DFT results

Compound; Symmetry; Case; Functional; Remark; Result; experimental value
Zn2Cd3STe4; #8; -; Stillinger-Weber (force field); without LO-TO splitting; top zone-centre optical mode 398 1/cm; -
CO2; Pbcn; at 2 GPa; vdW-DF3-opt2; -; min. optical phonon freq. at Γ (imag. as negative) -32.83 1/cm; -
Ti3Si; Cmcm; -; DFT-HSE06; -; density of electronic states g(E) within roughly 0.2 eV on either side of the Fermi level 0.424 states/eV per atom; -
CuK5O2Te; #123; -; DFT-PBEsol; -; "polycrystalline shear modulus in the Voigt-Reuss-Hill approximation 11.32 GPa; Hill-averaged Young's modulus 29.46 GPa; C11 45.67 GPa; C12 9.16 GPa; C13 15.75 GPa"; -
molybdic oxide; #63; ε_[100] = -2%, uniaxial; DFT-HSE06; -; computed minimum vertical band gap 1.978 eV; MoO3 (orthorhombic alpha-MoO3, Pnma): smallest direct gap 3.2 eV (nanostructure, diffuse reflectance spectroscopy)
SnGePb8; #44; -; revTPSS; -; mean atomic volume 39.0 Å³/atom; -
TaV2Si6; C222; -; r2SCAN+rVV10; -; density of electronic states g(E) within roughly 0.2 eV on either side of the Fermi level 0.443 states/eV per atom; -
cadmium zirconate; #62; -; optB88-vdW; -; CBM effective mass 0.37 mₑ; -